Simulation summary

Calculations on a (2 0 1) slab of CdNaSb (space group Pnma) with r2SCAN yield a surface energy of 0.4 J/m².
Calculations on a (1 1 0) slab of thortveitite (Sc2Si2O7) with r2SCAN+rVV10 yield a surface energy of 1.2 J/m².
With r2SCAN+U, we obtain for WTiMgO6 (space group P42nm) an E_f of -2.8 eV/atom.
Calculations on MgGe2B12 (space group Pnma) with r2SCAN+rVV10 yield a density of 3.45 g/cm^3 and an energy of cohesion of 5.80 eV/atom.
With r2SCAN, we obtain for the (311) surface of Mg6GeN2Se (space group Fm-3m) (remark: may be polar) a surface energy of 1.4 J/m².
Calculations on K3NaTa4O12 (space group R3m) with r2SCAN yield a total magnetic moment per atom of 0.0 Bohr magnetons per atom.
Calculations on In2Ag3Sc (space group P63/mmc) with r2SCAN yield a spectral bandwidth of optical hyperbolicity of 0.00 eV, a chroma of 2, a perceptual lightness L* of 81, a colour coordinate a* of 0.00, a b* of 2 and a lowest plasma energy ħω_p over all polarisations of 4.50 eV.
Calculations on Bi2S3 (space group R-3m) with r2SCAN+D4 yield a calculated band gap Eg of 1.1 eV. Measurements on Bi2S3 (Pnma) find a band gap of 1.3 eV (298 K).
With r2SCAN, we obtain for a (10-10) slab of AlGa2LaN4 (space group P3121) a surface energy of 1.8 J/m².
With HSE06, we obtain for TiAl2O5 (space group C2/c) a calculated band gap Eg of 4.2 eV.
With r2SCAN+rVV10, we obtain for Al4Bi2O9 (space group Pbam) a K0 of 127 GPa. Experiment gives it a bulk modulus of 122 GPa (synchrotron powder XRD in diamond anvil cell).
With r2SCAN+rVV10, we obtain for Sc2AsTe (space group P63/mmc) an intermediate principal plasma energy normalized to the largest of 1, a flat-surface solar absorptance of 59 %, a luminous transmittance in daylight (10 nm film) of 42 %, a localized surface plasmon resonance quality factor −ε1/ε2 at 1064 nm of 0.00, a reflectivity at 1064 nm of 38 % and an absolute reflectance anisotropy between polarizations at 1064 nm of 14 points.
With r2SCAN, we obtain for the (110) surface of Li2MoSiN4 (space group I-4) an E_vac − E_VBM of 6.4 eV.
Calculations on Bi2Pt3S2 (space group I213) with r2SCAN yield a K0 of 82 GPa.
Calculations on a (0 0 1) slab of alpha-MoB with r2SCAN yield a WF of 4.6 eV.
Calculations on a (1 0 3) slab of PtOsZr2Sb2 (space group I-42d) with r2SCAN yield a surface energy of 1.8 J/m².
Calculations on the (10-12) surface of TiMoN2 (space group P63/mmc) with r2SCAN yield a surface energy of 1.1 J/m².
With r2SCAN+rVV10, we obtain for BeB10C4 (space group C2) a K0 of 231 GPa.
With HSE06 with spin-orbit coupling where it matters, at 300 K, we obtain for InGe2Se (space group P3m1) (carriers: electrons) an electron density-of-states effective mass (HSE06) of 0.07 m_0.
Calculations on SiTe (space group Cmc21) with DD-RSH-CAM with spin-orbit coupling yield a calculated DD-RSH-CAM minimum direct gap minus fundamental gap of 0.11 eV.
With r2SCAN+rVV10, we obtain for PbSbSeSF (space group C2/m) a density of 6.37 g/cm^3, a signed distance to the hull of all other phases (positive above) of 26 meV per atom and an energy of cohesion of 3.55 eV/atom.
Calculations on Zn3CdSe4 (space group P-43m) with PBEsol, with the gap widened to HSE06's yield an ion-clamped dielectric constant (Eg increased to the HSE06 value) of 6.3 and a static dielectric constant ε0 with a scissor correction to the HSE06 gap of 9.8.
Calculations on galena (PbS) (space group Fm-3m) with HSEsol yield a calculated band gap Eg of 0.6 eV. In the lab, it shows a band gap of 0.39 eV (300 K).
Calculations on ZnCu2GeTeS3 (space group Cm) with r2SCAN yield a density of 4.96 g/cm^3, a signed distance to the hull of all other phases (positive above) of 52 meV per atom and an energy of cohesion of 3.47 eV/atom.